DFT results

compound, space group, system, method, remark, result, experiment
InGa3SeS3, P3m1, -3% uniaxial strain along [0001], optB88-vdW, -, volume 24 Å³ per atom, -
Hf2ZrO6, P-3m1, -, HSE06@PBE, -, computed band gap 5.6 eV, -
SrGeCrNbO6, No. 216, in the SrSnCrNbO6 lattice, DFT (PBEsol), -, magnetic moment 0.3 μB per atom, -
Ge3C5, No. 215, -, GFN1-xTB (tight binding), -, volume 10 Å³ per atom, -
ScGa3O6, No. 8, -, DFT (PBEsol), -, mean distance to the nearest neighbour 1.922 Å; lattice constant b 3.054 Å; mean distance from the Sc site to its 6 nearest neighbours 2.115 Å, -
HfNbCr2Mo4, No. 123, uniaxial strain ε = +1% along [001], DFT (r2SCAN), "doubtful: the average over energy may be far from the value at the Fermi level itself, and can even change the other way", density of states within about 0.2 eV of the Fermi level 0.700 states/eV per atom, -
NbV3O8, No. 12, -, SCAN, -, largest spin moment on one atom 1.361 μB, -
Ga2AlN3, No. 44, -, PW91, -, computed band gap 2.6 eV, "Ga2AlN3 (alloy, P63mc): band gap = 4.09 eV (film, photoluminescence peak)"
HfZr3N4, C2/m, "+2.4% uniaxial strain along [010], other dimensions held", rev-vdW-DF2, -, computed band gap 0.0 eV, -
PbSiS3, No. 161, "+2% [0001] uniaxial strain, lateral dimensions fixed", hybrid DFT (HSE06), -, computed band gap 2.2 eV, -
PbSn4S5, No. 139, -, r2SCAN+rVV10, doubtful: it includes the strain energy of another functional's geometry, formation energy -0.5 eV per atom, -
β-Si3N4, -, -, DFT (PBE), -, shear modulus (Hill average) 119.8 GPa; Young's modulus (Hill average) 307.0 GPa; elastic constant C11 401.1 GPa; elastic constant C12 181.0 GPa; elastic constant C13 105.2 GPa, "shear modulus = 123 GPa (β), Young's modulus = 310 GPa (ceramic, hot-pressed, Si3N4 > 95%), C11 = 433 GPa (single crystal, Brillouin scattering), C12 = 195 GPa (β, single crystal), C13 = 120 GPa (β, single crystal, single-crystal grains in sintered ceramic)"
LiPt6Cd, P4/mmm, -, revPBE, doubtful: it includes the strain energy of another functional's geometry, formation energy -0.2 eV per atom, -
monoclinic CoGe, No. 12, -, DFT (PBEsol), -, formation energy -0.3 eV per atom, -
CrAuZn2, No. 123, -, LDA (VWN), not the ground state, magnetic moment 0.8 μB per atom, -
rutile SnO2, No. 136, -, DFT (PBE), -, volume 13 Å³ per atom, volume = 11.92 Å³/atom (diffraction)